Computed values

We ran r2SCAN on RhCoP (F4̄3m) and found that its volume is 13 Å³/atom.
We ran r²SCAN+U on CeKFr₂F₆ (Fm3̄m) and found that its volume is 23 Å³/atom.
We ran r²SCAN+rVV10 on PaRb₃Ge₂Te₆ (C2/m) and found that its volume is 36 Å³/atom.
We ran r²SCAN+rVV10 on YCeH₂Br₄ (P6̄m2) and found that its volume is 23 Å³/atom.
When AgRh₅La₈ (I4̄) is calculated with r2SCAN, the volume is 27 Å³/atom.
In the lab, Pt2Mo (Immm) shows a volume of 14.77 Å³/atom (diffraction). When Pt₂Mo (I4/mmm) is calculated with r2SCAN, the volume is 15 Å³/atom.
We ran r2SCAN on AlAg₂Ba₈ (Cm) and found that its volume is 50 Å³/atom.
When AgPt₇ (Fm3̄m) is calculated with r2SCAN, the volume is 15 Å³/atom.
When Ga₂Pt₃Pd₂ (C2/m) is calculated with r2SCAN, the volume is 15 Å³/atom.
When CaAg2Au4Ge (R-3m) is calculated with r2SCAN, the volume is 19 Å³/atom.
We ran r2SCAN on K3AgHf3S8 (R-3m) and found that its volume is 24 Å³/atom.
We ran r2SCAN on Tc₆Ac₄O₁₉ (I23) and found that its volume is 13 Å³/atom.